DFT results

- MgMnB24C4 (Imm2): HSE calculated minimum direct energy gap 2.64 eV
- SiAsH (R3m): HSE06+D3 calculated minimum direct energy gap 3.27 eV, density 3.22 g/cm^3, energy above the lowest-energy combination of other phases 79 meV/atom
- 2H-MoSe2 (P63/mmc): HSE calculated minimum direct energy gap 1.72 eV; vs experiment: smallest direct gap 1.55 eV (single crystal, 300 K, A exciton transition energy, exciton binding not added, piezoreflectance)
- MgZnS2 (P-4m2): HSE calculated minimum direct energy gap 3.76 eV, density 2.99 g/cm^3, energy above the lowest-energy combination of other phases 22 meV/atom
- barium magnesium mercury antimonide BaMgHgSb2 (P3m1): HSE06+D3 calculated minimum direct energy gap 0.15 eV, density 6.63 g/cm^3, energy above the lowest-energy combination of other phases 6 meV/atom
- bismuth iron chromium oxide (Pc): r²SCAN+U calculated minimum direct energy gap 2.14 eV; vs experiment: Bi2FeCrO6 (alloy, R3c): band gap 2.7 eV (film, optical transmission)
- TlAuGeTe3 (P4/mcc): HSE calculated minimum direct energy gap 0.81 eV
- ordered Mg0.5Hg0.5Sb2 (F222): r²SCAN+rVV10 calculated minimum direct energy gap 0.52 eV
- SrBiCoTiO6 (P4mm): HSE calculated minimum direct energy gap 3.24 eV
- lithium gallium tin antimonide LiGa2SnSb (R3m): HSE calculated minimum direct energy gap 0.13 eV
- monoclinic strontium metaniobate: r²SCANh calculated minimum direct energy gap 4.39 eV, calculated band gap including spin-orbit coupling 4.39 eV, density 5.17 g/cm^3, energy above the lowest-energy combination of other phases -33 meV/atom; vs experiment: band gap 4.18 eV (powder, UV-vis diffuse reflectance absorption edge), density 5.11 g/cm³ (monoclinic, 298 K)
- In3GaTeSe3 (R3m): HSE calculated minimum direct energy gap 1.22 eV